DFT-PBEsol gives rhombohedral Co<sub>3</sub>PdSi<sub>4</sub> in R3, no. 146 a lattice constant a of 6.322 Å and a lattice constant c of 7.874 Å.
DFT-PBE predicts that monoclinic MgHgSeTe in Cm, no. 8 has a lattice constant a of 7.779 Å, a lattice constant b of 4.495 Å, a lattice constant c of 7.737 Å, a density of 5.620 g/cm³, a mean distance to the nearest neighbour of 2.719 Å and a mean distance from Te to its 4 nearest neighbours of 2.824 Å.
PBE+D3(BJ) gives hexagonal TiWSe<sub>4</sub> in P-6m2, no. 187 (remark: doubtful: the average over energy may be far from the value at the Fermi level itself, and can even change the other way) a density of states within about 0.4 eV of the Fermi level of 0.318 states/eV per atom.
PBE+D4 predicts that cubic BaCuInH<sub>6</sub>(110) surface in F-43m, no. 216 (8.1 Å thick layer) has a density of states within about 0.2 eV of the Fermi level of 0.191 states/eV per atom.
DFT-PBE predicts that Hf substituting for Zr (HfZr) in trigonal ZrWC in P3m1, no. 156 (1/9 substitution) has a lattice constant a of 3.142 Å, a lattice constant c of 5.075 Å, a mean distance from the doped site to its 3 nearest neighbours of 2.271 Å and a change in volume per atom of -0.275 %.
DFT (LDA) predicts that tetragonal PbTiO<sub>3</sub> in P4mm, no. 99 has a lattice constant a of 3.865 Å and a lattice constant c of 4.032 Å. In experiments on it, a = 3.896, c = 4.144 Å (tetragonal perovskite, 298 K).
DFT (LDA) gives a 2D form of orthorhombic HfZr<sub>2</sub>TiS<sub>8</sub> in Amm2, no. 38 (1 monolayer) an electron affinity of 5.7 eV.
DFT (LDA) predicts that a 2D form of rhombohedral Sb<sub>2</sub>Se<sub>2</sub>Te in R3m, no. 160 (2L) (remark: doubtful) has an ionization energy of 5.7 eV.
DFT-PBE predicts that orthorhombic HfWO<sub>5</sub> in Pmma, no. 51 has a lattice constant a of 7.443 Å, a lattice constant b of 3.850 Å and a lattice constant c of 6.287 Å.
HSE06@PBE predicts that rhombohedral Mg<sub>2</sub>SSe(11-20) surface in R3m, no. 160 (4.1 Å thick layer) has a theoretical band gap of 4.2 eV.
DFT (r2SCAN) gives ramsdellite MnO<sub>2</sub> in Pnma, no. 62 (remark: not the ground state) a magnetic moment of 1.0 μB per atom.
DFT-PBEsol predicts that monoclinic VMoH(010) surface in Cm, no. 8 (7.9 Å thick layer) has a density of states within about 0.2 eV of the Fermi level of 0.638 states/eV per atom.
RPBE predicts that a neutral Li interstitial (Li<sub>i</sub>) in tetragonal Lu<sub>2</sub>NbVO<sub>8</sub> in I-4, no. 82 (relative to the pure elements, supercell of 24 atoms) (remark: doubtful: it includes the strain energy of another functional's geometry) has a formation energy of 0.1 eV.
DFT-PBE predicts that Pt substituting for Ni (PtNi) in half-Heusler ScNiSb in F-43m, no. 216 (1/16 substitution) has a theoretical widest gap near the Fermi level of 0.227 eV and a theoretical gap between filled and empty levels of 0.227 eV. As measured, undoped ScNiSb (F-43m) has a band gap of 0.38 eV (Arrhenius fit of resistivity).
DFT (LDA) predicts that Ga substituting for Zn (GaZn) in tetragonal CuZnO<sub>2</sub> in P-4m2, no. 115 (+1% equibiaxial strain parallel to (001), Ga doping level 12.5%) has a lattice constant a of 3.204 Å, a lattice constant c of 8.659 Å, a mean distance from the doped site to its 4 nearest neighbours of 1.860 Å and a change in volume per atom of 0.402 %.
SevenNet-0 (machine-learned potential) gives monoclinic Ag<sub>3</sub>Cu<sub>3</sub>Sn<sub>2</sub> in Pm, no. 6 a bulk modulus of 85 GPa.